DFT results

When the (100) surface of SiO2 [Pna21] (10.2 Å film) is calculated with PBEsol, the electron affinity (EA) is 4.55 eV. Experimentally, SiO2 (phase not stated) has an electron affinity of 0.9 eV.

We ran LDA on the (11-20) surface of Y2ScInN4 [R-3m] (5.0 Å film) and found that its ionization potential is 3.58 eV.

When monoclinic Sb$_2$BiBrI$_2$ [P2$_1$] is calculated with PBE, the cell volume per atom is 38.3 Å3/atom.

We ran PET-OMat-S (machine-learned potential) on Sb replacing Mo in a sheet of tungsten molybdenum telluride WMoTe$_4$ (site fraction 1/6) and found that its substitutional energy is 2.12 eV.

When a neutral vacant C site (site 3 of 3) in rhombohedral tantalum carbide Ta$_4$C$_3$ [R3m] (28-site supercell) is calculated with PBEsol, the mean outward relaxation of the nearest neighbours around the defect is 0.020 Å and the maximum host-atom displacement is 0.097 Å.

We ran HSE06 on wurtzite BeTe and found that its calculated bandgap energy is 2.94 eV. In experiments on BeTe (zinc blende, F-43m), the band gap is 2.8 eV (300 K, indirect, optical reflection).

When the (110) surface of SrCaPCl [P4/mmm] (12.1 Å film) is calculated with rSCAN, the ionization potential is 3.56 eV.

When a neutral Se vacancy in Pb4S3Se [R-3m] (32-atom cell) is calculated with r2SCAN, the largest local magnetic moment (spin contribution) is 0.000 μB.

When MnP-type PtGe [Pnma] is calculated with PBE, the length of lattice vector a is 5.820 Å, the length of lattice vector b is 3.752 Å, the c-axis length is 6.177 Å, the mass density is 13.18 g/cm³, the mean nearest-neighbor separation is 2.509 Å and the smallest interatomic separation is 2.509 Å. As measured, it has a = 5.732, b = 3.701, c = 6.088 Å (diffraction, on the paper's own axes).

When tetragonal lithium scandium indium oxide Li$_2$ScInO$_4$ [I$\bar{4}$m2] is calculated with r2SCAN, the elastic constant C$_{13}$ is 80.00 GPa, the elastic constant C$_{33}$ is 94.20 GPa, the elastic constant C$_{44}$ is 85.24 GPa, the Poisson's ratio ν$_H$ in the Hill approximation is 0.251, the polycrystalline longitudinal elastic wave velocity v$_l$ is 6.606 km s⁻¹ and the shear sound speed (polycrystalline) is 3.807 km s⁻¹.

We ran PBE on a neutral Zn interstitial in Ba2ZnO3 [C2/c] (24-atom cell) and found that its calculated largest gap near E$_F$ is 1.832 eV and its calculated E$_{LUMO}$ − E$_{HOMO}$ is 1.832 eV.

When Ca4InAuN2 [No. 38] is calculated with PET-OMAD-S (machine-learned potential), the bulk modulus is 53 GPa.

When rhombohedral magnesium osmium oxide MgOsO$_3$ [R$\bar{3}$c] is calculated with PBE, the DOS within ~0.4 eV of E$_F$ is 0.581 states/eV per atom, the modulus of rigidity (Hill average) is 62.13 GPa, the polycrystalline Young's modulus (Hill) is 168.9 GPa, the elastic constant C$_{11}$ is 369.9 GPa, the elastic constant C$_{12}$ is 215.4 GPa and the elastic constant C$_{13}$ is 159.8 GPa.

When a neutral vacant N site (next to 1 Nb and 4 Ti) in hexagonal TiNbCN [P$\bar{6}$m2] (36-atom supercell, elemental reference states) is calculated with r2SCAN, the energy of formation is 3.48 eV.

When monoclinic Ga$_4$PN$_3$ [Cm] is calculated with r2SCAN, the DOS within ~0.4 eV of E$_F$ is 0.062 states/eV per atom and the mixing energy relative to GaP and GaN in the R$\bar{3}$m structure is 78.95 meV/atom.

When a neutral Si vacancy in ThSi [P63/mmc] (32-atom cell, Si-rich) is calculated with r2SCAN, the energy of formation is 1.99 eV.